formula; symmetry; system; theory; calculated smallest direct gap [eV]; measured
CdPbSeTe; P3m1; on the lattice of CdHgSeTe; GGA-PBE; 1.458; -
Cs2O; R-3m; -2% biaxial strain in the (0001) plane; HSE06@PBE; 2.366; unstrained Cs2O (R-3m): smallest direct gap = 2.2 eV (powder, 4.2 K, optical absorption)
Cd1 O3 S1 Zn3; No. 6; +1.5% equibiaxial strain in (001); HSE06@PBE; 1.512; -
Ca2PbSnF8; P4mm; -; DFT-LDA; 3.275; -
Cd4 S1 Se2 Te1; No. 25; uniaxial strain ∥ [100]: +1.5%; GGA-PBEsol; 0.364; -
ordered In0.5Ga0.5Se; No. 187; at the lattice parameters of InGaS2; PBE+D3(BJ); 0.923; -
Bi2 Mg2 Sr1; No. 164; at the lattice parameters of CaMg2Bi2; HSE; 1.252; -
stishovite (SiO2); No. 136; +1.2% [100]/[001] shear strain; GGA-PBE; 5.512; unstrained SiO2 (P42/mnm): optical gap = 8.75 eV (single crystal, 290 K, optical absorption threshold)